First-principles data

GeS, sheet
functional: rev-vdW-DF2
electron affinity (EA): 3.5 eV

SnZnO₂ (space group P4mm, tetragonal)
functional: r2SCAN+rVV10
hole eff. mass (directional harmonic avg.): 1.498 m0

CuPt-ordered Ga₀.₅Al₀.₅As (space group R3m, rhombohedral), at 3 GPa
functional: DFT-PBEsol
lattice constant a: 3.961 angstrom
cell length c: 19.40 angstrom
density: 4.661 g/cm³
mean nearest-neighbor separation: 2.424 angstrom
⟨d_NN⟩ (As site, 4-fold coordination): 2.425 angstrom

layered lithium cobalt oxide
functional: WC
volume per atom: 8 Å³/atom
measured: volume = 8.04 Å³/atom (298 K, diffraction)

InB₂As₃ (space group P3m1, trigonal)
functional: DFT-PBEsol
volume per atom: 18 Å³/atom

Ru₆Rh₇Co (space group P3m1, trigonal), biaxially strained by +2% in the (0001) plane
functional: optB88-vdW
density of states N(E) averaged over approximately E_F ± 0.4 eV: 1.278 states/eV per atom
spin polarization around the Fermi energy: -1.45 %
largest atomic spin magnetic moment: 1.427 μB

ordered Ge₀.₂₅Si₀.₇₅ (space group Fmm2, orthorhombic)
functional: PET-MAD-S 1.6 (machine-learned potential)
volume per atom: 22 Å³/atom

Ga5PAs4 (space group R3m)
functional: GFN1-xTB (tight binding)
volume per atom: 24 Å³/atom

aluminum niobate (space group P2₁, monoclinic)
functional: DFT-PBEsol
⟨d_NN⟩ (Al site, 7-fold coordination): 2.062 angstrom

Ti3Al5 (space group Pmmm), -2% uniaxial strain along [100]
functional: DFT-PBE
density of states N(E) averaged over approximately E_F ± 0.2 eV: 0.566 states/eV per atom

Ge2SbAuTe5 (space group P3m1)
functional: DFT-PBEsol
remark: doubtful: it includes the strain energy of another functional's geometry
enthalpy of formation: -0.1 eV atom⁻¹

Sc₂InN₃ (space group C2/m, monoclinic), biaxially strained by +0.8% in the (001) plane
functional: DFT-PBE
longest In bond length in the first coordination shell: 2.351 angstrom
out-of-plane strain ε_⊥ for the (001) orientation: -0.589 %

Ni₃CuAl₄ (space group R3̄m, rhombohedral)
functional: SevenNet-l3i5 (machine-learned potential)
volume per atom: 12 Å³/atom

Sr₂MgSn₂O₇ (space group P4̄2₁m, tetragonal)
functional: PBEsol+D3
calculated minimum direct energy gap: 2.329 eV

Pd₃CoSe₂Te₂ (space group P3m1, trigonal), biaxially strained by +1.2% in the (0001) plane
functional: DFT-PBE
volume per atom: 20 Å³/atom

CaPbTi₂O₆ (space group Pmm2, orthorhombic)
functional: MACE-MPA-0 (machine-learned potential)
remark: doubtful: it relaxed to a cell whose proportions differ from the given one's by over 8%
minimum optical phonon frequency ω_min at the Γ point (imaginary modes negative): 76.81 1/cm

TiWCO (space group R3m, rhombohedral)
functional: RPBE
density of states N(E) averaged over approximately E_F ± 0.2 eV: 0.263 states/eV per atom
mean carrier speed at the Fermi energy: 5.161 10⁵ m/s

Cd2SnGeO6 (space group R3), -0.5% biaxial strain in the (0001) plane
functional: DFT-PBE
volume per atom: 12 Å³/atom

RuBC (space group P6̄m2, hexagonal)
functional: DFT-PBE
remark: not the ground state
enthalpy of formation: 0.5 eV atom⁻¹

3C-gallium phosphide
functional: DFT-PBE
density: 4.008 g/cm³
mean nearest-neighbor separation: 2.384 angstrom
lattice constant a: 5.506 angstrom
⟨d_NN⟩ (P site, 4-fold coordination): 2.384 angstrom
measured: density = 4.1 g/cm³ (zinc blende, direct measurement), a = 5.451 Å (cubic, 300 K)

4H-SiC (space group P63mc)
functional: SCAN
remark: doubtful: it includes the strain energy of another functional's geometry
enthalpy of formation: -0.3 eV atom⁻¹
measured: formation enthalpy = -66.6 kJ/mol (4H)

CsCl-type VMn, under +1.8% shear between [001] and [110]
functional: SevenNet-0 (machine-learned potential)
strain-induced change in total energy: -0.090 meV per atom
shear stress τ: -0.157 GPa

B1 cesium chloride, +2% strain along the [110] axis, no transverse cell relaxation
functional: DFT-PBEsol
mean nearest-neighbor separation: 3.444 angstrom
shortest Cs–neighbor distance in the first coordination shell: 3.444 angstrom
longest Cs bond length in the first coordination shell: 3.479 angstrom

zinc-blende Si₀.₅Ge₀.₅
functional: TPSS
volume per atom: 22 Å³/atom

NiPdGe₂ (space group Pmn2₁, orthorhombic), (001)-plane biaxial strain: -4.5%, cell clamped out of plane
functional: SevenNet-l3i5 (machine-learned potential)
strain-induced change in total energy: 68.06 meV per atom
mean in-plane stress (negative in compression): -18.21 GPa

alpha-WSnO₄, biaxially strained by -1.2% in the (010) plane
functional: DFT-r2SCAN
volume per atom: 14 Å³/atom
measured: unstrained WSnO4 (Pnna): volume = 13.65 Å³/atom (diffraction)

InAlAsSb (space group Pmm2)
functional: DFT-PBE
calculated E_gap: 0.2 eV

LiCd₃ (space group Pm3̄m, cubic)
functional: DFT-r2SCAN
calculated E_gap: 0.0 eV

ZrHfSi₂O₈ (space group Imm2, orthorhombic)
functional: SevenNet-0+D3(BJ) (machine-learned potential)
volume per atom: 10 Å³/atom

Pb₄Sn₂Ta₂O₁₃ (space group Imm2, orthorhombic)
functional: SevenNet-l3i5 (machine-learned potential)
enthalpy of formation: -1.9 eV atom⁻¹

B5P3As2 (space group R3m), -1.5% uniaxial strain along [0001]
functional: DFT (LDA)
volume per atom: 12 Å³/atom

tetragonal lead titanate, biaxially strained by +2% in the (001) plane
functional: DFT-PBEsol
static ε_r: 278
measured: unstrained PbTiO3 (P4mm): static permittivity = 190 (298 K)